KCdBi (P4/nmm, tetragonal) by GGA-PBEsol -> volume 33.0 Å³ per atom
HfTaN₂ (P6̄m2, hexagonal) by r²SCAN -> energy of formation -1.53 eV per atom
CaNiH₃ (Pm3̄m, cubic) by r²SCAN -> volume 8.6 Å³ per atom [experimental value: volume = 8.96 Å³/atom (diffraction)]
V₃NbN₄ (P4/mmm, tetragonal) by r²SCAN -> density of states within about 0.2 eV of the Fermi level 0.769 states/eV per atom
zinc-blende AlP (F-43m), -1% biaxial strain in the (001) plane by GGA-PBE -> hole mass (harmonic mean over directions) 0.355 m_e
layered LiCoO₂ (R3̄m, rhombohedral), at 15 GPa by PET-OMAD-S (machine-learned potential) -> volume 7.3 Å³ per atom [experimental value: LiCoO2 (R-3m) at ambient pressure: volume = 8.04 Å³/atom (298 K, diffraction)]
WSiC2 (R3m) by GGA-PBEsol -> bulk modulus 234 GPa
2H-SnS2 (P-3m1), +1% biaxial strain in the (0001) plane by r²SCAN0 -> calculated smallest direct gap 3.265 eV [experimental value: unstrained SnS2 (CdI2 type (C6), P-3m1): smallest direct gap = 2.88 eV (direct transition, optical absorption)]